When PbFeO(BO3) (Pnma) is calculated with r2SCAN+D3, the average volume per atom is 12 Å³ per atom. In the lab, it shows a volume of 12.39 Å³/atom (293 K, diffraction).
When LiYF4 (I41/a) is calculated with DFT-PBEsol, the average volume per atom is 12 Å³ per atom. As measured, it has a volume of 11.93 Å³/atom (diffraction).
We ran rev-vdW-DF2 on Ca5(PO4)3F (pentacalcium fluoride triphosphate) (P63/m) and found that its average volume per atom is 12 Å³ per atom. In the lab, it shows a volume of 12.55 Å³/atom (diffraction).
When antifluorite disodium selenide is calculated with SCAN, the average volume per atom is 26 Å³ per atom. Experimentally, it has a volume of 26.31 Å³/atom (diffraction).
When zinc-blende cadmium(II) selenide is calculated with optB88-vdW, the average volume per atom is 29 Å³ per atom. When CdSe (P63mc) is measured, the volume is 28.05 Å³/atom (diffraction).
When chalcopyrite copper aluminum selenide is calculated with SCAN, the average volume per atom is 21 Å³ per atom. As measured, CuAlSe2 (I-42d) has a volume of 21.54 Å³/atom (diffraction).
When K2Mo2O7 (dipotassium dimolybdate) (P-1) is calculated with RPBE (remark: it relaxed far from the starting structure), the average volume per atom is 19 Å³ per atom. Experiment gives it a volume of 15.79 Å³/atom (diffraction).
We ran r2SCAN+D4 on AlB2-type ZrB2 (P6/mmm) and found that its average volume per atom is 10 Å³ per atom. Experimentally, ZrB2 (P6/mmm) has a volume of 10.18 Å³/atom (diffraction).